- PbNbO3 (space group Pm-3m): PBEsol density of states within about 0.2 eV of the Fermi level 0.394 states/eV per atom
- WMoTe4 (space group P-6m2): LDA elastic constant C33 53.90 GPa, elastic constant C44 27.52 GPa, Poisson's ratio (Hill average) 0.171
- hcp Ta: r2SCAN+SOC density of states within about 0.2 eV of the Fermi level 1.210 states/eV per atom, mean Fermi velocity 4.921 10⁵ m/s
- Mn2NiCd (space group P4/mmm): vdW-DF2 (remark: doubtful: it includes the strain energy of another functional's geometry) energy of formation 0.06 eV per atom
- KSc2CrF10 (space group Pmma): r²SCAN net moment 0.00 μB per atom
- Cu4BiAs3S4 (space group Pm): SevenNet-l3i5 (machine-learned potential) (remark: without LO-TO splitting) top optical phonon 312 cm⁻¹
- PbSiGe2 (space group P-4m2), same cell size and shape as SnSiGe2: PBEsol elastic constant C44 32.44 GPa
- Hf3SiSe8 (space group C2/m): PET-MAD-S 1.6 (machine-learned potential) shear modulus (Hill average) 39.17 GPa, Young's modulus (Hill average) 97.38 GPa
- SiGe7 (space group I-42m): PBEsol (remark: doubtful: it includes the strain energy of another functional's geometry) energy of formation 0.01 eV per atom
- Ni2PBr (space group P-6m2): PBEsol density of states within about 0.2 eV of the Fermi level 0.893 states/eV per atom, mean Fermi velocity 2.721 10⁵ m/s
- AgCrS2 (space group R3m), +1.5% [1-100] uniaxial strain: PBE largest spin moment on one atom 3.229 μB [expt.: unstrained AgCrS2 (R3m): ordered moment = 2.66 μB (for Cr, 1.5 K, neutron powder diffraction)]
- HfNbS4, 2D sheet, -1.2% uniaxial strain along the shortest lattice vector: PBEsol density of states within about 0.2 eV of the Fermi level 0.339 states/eV per atom, energy relative to the unstrained cell 1.598 meV/atom, uniaxial stress, positive in tension -1.135 N/m